{"formula": "trigonal CdPb5Se3Te3", "sg": "P3m1", "xc": "GGA-PBEsol", "energy of formation [eV per atom]": -0.43}
{"formula": "rhombohedral Sc2TeS", "sg": "R3m", "xc": "PET-OMat-S (machine-learned potential)", "shear modulus (Hill average) [GPa]": 48.55, "Young's modulus (Hill average) [GPa]": 121.3, "elastic constant C11 [GPa]": 131.7, "elastic constant C12 [GPa]": 41.45, "elastic constant C13 [GPa]": 57.60, "elastic constant C33 [GPa]": 153.6}
{"formula": "triclinic AlInAg2SSe3", "sg": "P1", "xc": "HSE", "calculated smallest direct gap [eV]": 1.807, "median energy of the optical transitions [eV]": 6.324}
{"formula": "orthorhombic Mo5Ta3", "sg": "Imm2", "case": "(100)-plane biaxial strain: -1%", "xc": "OFR2", "density of states within about 0.2 eV of the Fermi level [states/eV per atom]": 0.489}
{"formula": "tetragonal WNiSr2O6", "case": "uniaxial [001] strain of -1%", "xc": "r²SCAN", "largest spin moment on one atom [μB]": 1.686, "expt.": "WNiSr2O6 (I4/m): ordered moment = 1.9 μB (for Ni, give or take 0.2, at 1.5 K, by neutron diffraction, on a powder)"}
{"formula": "orthorhombic AlIn3SbP2As", "sg": "Ima2", "case": "(001)-plane biaxial strain: +1%", "xc": "PBE0", "calculated band gap [eV]": 1.37}
{"formula": "tetragonal GaLiSe2", "sg": "I-42d", "xc": "HSE", "remark": "doubtful: it includes the strain energy of another functional's geometry", "energy of formation [eV per atom]": -1.05}
{"formula": "rutile WO2", "case": "+1% (100) biaxial strain, out-of-plane dimension fixed", "xc": "GGA-PBEsol", "density of states within about 0.2 eV of the Fermi level [states/eV per atom]": 0.307, "energy relative to the unstrained cell [meV/atom]": 4.135, "mean in-plane stress, positive in tension [GPa]": 6.379}
{"formula": "wurtzite GeC", "sg": "P63mc", "xc": "PET-MAD-S 1.6 (machine-learned potential)", "volume [Å³ per atom]": 11.9}
{"formula": "rhombohedral W3V4", "sg": "R-3m", "xc": "r²SCAN", "volume [Å³ per atom]": 14.4}
{"formula": "cubic AgRh2Ge", "sg": "Pm-3m", "xc": "SCAN", "density of states within about 0.4 eV of the Fermi level [states/eV per atom]": 0.516}
{"formula": "tetragonal Cu3PdMg4", "sg": "P4/mmm", "xc": "GGA-PBEsol", "volume [Å³ per atom]": 15.2}